Experiment gives unstrained Mo0.5W0.5S2 (alloy, P63/mmc) a band gap of 1.4 eV (photoluminescence at ambient conditions). According to optB88-vdW, ordered Mo$_{0.5}$W$_{0.5}$S$_2$ [P$\bar{6}$m2, hexagonal] (+1.6% biaxial strain in the (0001) plane) has a theoretical electronic band gap of 0.6 eV.
In the lab, Si0.5Ge0.5 (alloy, amorphous) shows an optical gap of 1.45 eV (film, hydrogenated a-Si,Ge:H, about 50 at.% Ge, glow discharge, Tauc plot). At the GFN1-xTB (tight binding) level, SiGe [P21/m] shows a theoretical electronic band gap of 0.3 eV.
According to PBE0@PBE, rhombohedral LiNO₃ [R3̄c] (uniaxial [112̄0] strain of +1%, laterally clamped) has a theoretical electronic band gap of 6.0 eV.
According to GGA-PBE, cubic antiperovskite Ca$_3$SnO (+0.75% biaxial strain in the (001) plane) has a theoretical electronic band gap of 0.0 eV.
Experimentally, unstrained LaAlO3 (amorphous) has a band gap of 5.6 eV. At the GW (G0W0@PBE) level, cubic LaAlO$_3$ [Pm$\bar{3}$m, cubic] (+2.4% biaxial strain in the (111) plane) shows a theoretical electronic band gap of 4.6 eV.
When InSe (hexagonal) is measured, the band gap is 1.32 eV (30 K). At the LDA level, monoclinic InSe [C2/m] shows a theoretical electronic band gap of 0.4 eV.
At the B3LYP level, Y$_3$GaN$_4$ [R$\bar{3}$m, rhombohedral] (on the lattice of Y3ScN4) shows a theoretical electronic band gap of 2.2 eV.
Experimentally, unstrained RbOs2O6 (Fd-3m) has a band gap of 0 eV (a metal, no gap). According to GGA-PBEsol, RbOs2O6 [Fd-3m] (-3% uniaxial strain along [001]) has a theoretical electronic band gap of 0.0 eV.
When SnO (P4/nmm) is measured, the band gap is 0.7 eV. According to PBE+D3, alpha-SnO has a theoretical electronic band gap of 0.2 eV.
At the GGA-PBE level, W$_3$NbS$_8$ [P$\bar{6}$m2, hexagonal] shows a theoretical electronic band gap of 0.0 eV.
Experiment gives SiO2 (phase not stated) a band gap of 9.0 eV (300 K). According to HSE06@PBE, high quartz (SiO$_2$) has a theoretical electronic band gap of 7.5 eV.
At the LDA level, SnBeS2 [P4mm] shows a theoretical electronic band gap of 0.0 eV.